Formula & Symmetry & System & Functional & Remark & Result & measured \\
\hline
nickel monosilicide & Pmmn & - & PBEsol & - & volume 11.3 Å³/atom & NiSi (Pnma): volume = 12.10 Å³/atom (diffraction) \\
BiYO$_{2}$Se & Cmcm & (100)-plane biaxial strain: +1.2% & PET-OMAD-S (machine-learned potential) & - & volume 17.8 Å³/atom & - \\
Sn$_{4}$ZnFe$_{2}$ & R$\bar{3}$m & - & OFR2 & not the ground state; doubtful: it includes the strain energy of another functional's geometry & formation energy per atom 0.11 eV atom⁻¹ & - \\
CuRu$_{8}$ & I4/mmm & - & PET-OMat-S (machine-learned potential) & - & frequency of the lowest Γ-point optical mode (negative values denote imaginary frequencies) 130.1 cm^-1 & - \\
NbZrSi$_{2}$Sb$_{2}$ & P4mm & with the lattice vectors of ZrNbSi$_{2}$As$_{2}$ & HSE06 & - & N(E) within ~0.2 eV of E$_{F}$ 0.174 states/eV per atom & - \\
CaMgZnSi2 & I-4m2 & - & HSE06 & - & calculated VBM–CBM gap 0.00 eV & - \\
InAu$_{5}$ & P$\bar{6}$2m & - & r2SCAN+D4 & doubtful: it includes the strain energy of another functional's geometry & formation energy per atom -0.10 eV atom⁻¹ & - \\
LaVS4 & I41/a & - & PBEsol & - & Hill shear modulus 14.00 GPa; VRH Young's modulus 39.25 GPa; second-order elastic constant C$_{11}$ 89.31 GPa; second-order elastic constant C$_{12}$ 55.15 GPa; second-order elastic constant C$_{13}$ 55.51 GPa & - \\
PdPtGe$_{2}$ & Pmn2$_{1}$ & - & PBEsol & - & volume 16.0 Å³/atom & - \\
ZnSe & P63mc & -0.8% uniaxial strain along [11-20] & PET-MAD-S 1.6+D3(BJ) (machine-learned potential) & - & strain-induced change in total energy 0.403 meV atom⁻¹; uniaxial tensile stress (negative in compression) -0.704 GPa & - \\
Mg$_{6}$Ca$_{3}$Sb$_{2}$NAs$_{3}$ & P31m & - & PET-MAD-S 1.6 (machine-learned potential) & - & formation energy per atom -0.98 eV atom⁻¹ & - \\
CoCuSb3 & P63mc & - & PBEsol & - & formation energy per atom 0.02 eV atom⁻¹ & - \\
MoZr$_{2}$Hg & P4/mmm & - & WC & doubtful: it includes the strain energy of another functional's geometry & formation energy per atom -0.32 eV atom⁻¹ & - \\
ordered CdS$_{0.5}$Se$_{0.5}$ & - & 2D form & LDA & without LO-TO splitting & maximum zone-center phonon frequency (no LO-TO splitting) 233 cm^-1 & - \\
C$_{4}$H$_{20}$Cl$_{6}$Ir$_{2}$O$_{6}$ & P$\bar{1}$ & uniaxial strain ε = -3% along [100] & r2SCAN+D3(BJ) & doubtful & hole effective mass (harmonic mean over directions) 6.968 m₀ & - \\
CoRuMoW & Pmm2 & - & RPA@r2SCAN & - & formation energy per atom 0.13 eV atom⁻¹ & - \\
Ga$_{3}$BP$_{4}$ & Amm2 & - & LDA & - & calculated VBM–CBM gap 0.72 eV & - \\
Ni$_{4}$Pd$_{2}$Pt & R3m & spin polarization neglected & PBEsol & - & N(E) within ~0.4 eV of E$_{F}$ 2.167 states/eV per atom; total energy relative to the FM-initialised calculation 65.88 meV per Ni atom & - \\
SbB3N4 & Cm & - & PET-OMat-S (machine-learned potential) & - & Hill shear modulus 97.51 GPa; VRH Young's modulus 237.6 GPa; Poisson's ratio (Hill) 0.218; polycrystalline P-wave velocity 7.925 km s⁻¹; transverse elastic wave velocity in the polycrystal 4.758 km s⁻¹; Debye temperature derived from elastic moduli 724.2 K & - \\
ZnGa2S2TeSe & P1 & +1.6% uniaxial strain along [001] & HSE06 & - & volume 24.6 Å³/atom & - \\
Ir$_{4}$Mg$_{2}$SrSi$_{4}$ & I$\bar{4}$2m & at a pressure of 5 GPa & HSE06 & - & N(E) within ~0.4 eV of E$_{F}$ 0.314 states/eV per atom & - \\
NbSiC2 & P63mc & - & r2SCAN & - & volume 12.3 Å³/atom & - \\
Li4CdN2 & C2/m & - & PBEsol & doubtful: it relaxed to a cell whose proportions differ from the given one's by over 8% & formation energy per atom -0.33 eV atom⁻¹ & - \\
CdHgMgSe$_{3}$ & P3m1 & with the lattice vectors of MgHgCdS$_{3}$ & r2SCAN & - & m$_{e}$* 0.10 m₀ & - \\